First-principles data

Formula	Symmetry	Case	Functional	Remark	Calculated band-gap energy [eV]	experimental value
ordered Sn0.125Si0.875C	Pm	-	HSE06@PBE	-	2.42	-
ordered Ge0.5Sn0.5O	P4/nmm	at a pressure of 2 GPa	PBEsol	-	0.00	-
GeGa2Te4	I-4m2	-	HSE06	-	0.00	-
InScO3	P63/mmc	-	PBEsol	-	2.30	-
vaterite CaCO3 (Ama2 model)	-	at a pressure of 5 GPa	PBEsol	-	4.37	-
WSiO4	F-43m	at a pressure of 1.5 GPa	HSE06	-	0.00	-
ordered Hf0.5Ti0.5N	Cm	-	LDA	-	0.00	-
MgSnO2	P4mm	-	GW (G0W0@PBE)	-	2.47	-
Fe2O3	R-3c	(0001)-plane biaxial strain: -3%	LDA	-	0.00	unstrained Fe2O3 (hematite, R-3c): band gap 2.2 eV (direct)
Au2S	Pn-3m	at a pressure of 3 GPa	AM05	-	1.89	-
cubic BAs	F-43m	+2.25% shear strain between [110] and [001]	HSE06	-	1.79	unstrained BAs (cubic (zinc blende), F-43m): band gap 1.82 eV (single crystal, 300 K, UV-visible absorption)
AgCuIn4	I422	(110)-plane biaxial strain: -1%	PBEsol	-	0.00	-
ScSb3Se3Te3	R3m	-	GW (G0W0@PBE)	doubtful: the step to a band edge, which was taken from another method's bands, may not hold here	0.49	-
Hf3NbO8	P-4m2	+1% biaxial strain in the (001) plane	PBE	-	0.00	-
LaY3Al8	P-4m2	-	PBE	-	0.00	-
RhSi	P21/c	-	TPSS	-	0.00	-
LuAlO3	R3m	(0001)-plane biaxial strain: -1%	PBE	-	3.66	-
InN	F-43m	-1% biaxial strain in the (001) plane	PBEsol	-	0.00	unstrained InN (zincblende, F-43m): band gap 0.61 eV (direct)
ordered In0.5Ga0.5Se	R3m	-	HSE06@PBE	doubtful: the step to a band edge, which was taken from another method's bands, may not hold here	0.74	-
NiHgSi4	P4/mmm	at a pressure of 6 GPa	LDA	-	0.00	-
V2ZrSi2	I4/mmm	-	PBEsol	-	0.00	-
ordered In0.2Ga0.4Al0.4N	R3m	+3% uniaxial deformation along [1-100], cell otherwise fixed	PBEsol	-	0.88	-
γ-Si3N4	Fd-3m	+1% biaxial strain in the (001) plane	HSE06@PBE	-	4.46	unstrained Si3N4 (cubic spinel, Fd-3m): band gap 4.8 eV (powder, soft X-ray absorption and emission spectroscopy)
Sc2FeO3S	P-6m2	in the ferromagnetic phase	PBEsol	-	0.00	-
ScSi2NbO8	I-4m2	-	RPBE	-	3.01	-
ordered Ba0.25Sr0.75SiN2	Cm	(001)-plane biaxial strain: +3%	HSE06@PBE	-	3.77	-
YSc2InN4	I-4m2	(001)-plane biaxial strain: +2%	HSE06	-	1.87	-
FeCSe3	R-3c	-	HSE06	-	0.00	-
karrooite (MgTi2O5)	Cmcm	-	TPSS	-	2.92	band gap 3.6 eV (298 K)
Pd2GeSi	P21/m	+2.4% biaxial strain in the (001) plane, other dimensions held	optB88-vdW	-	0.00	-
ordered TiS1.4Se0.6	P3m1	lattice fixed to that of Hf5S7Se3	optB88-vdW	-	0.00	-
SiGe	Fm-3m	-	rev-vdW-DF2	-	0.00	Si0.5Ge0.5 (alloy, amorphous): optical gap 1.45 eV (film, hydrogenated a-Si,Ge:H, about 50 at.% Ge, glow discharge, Tauc plot)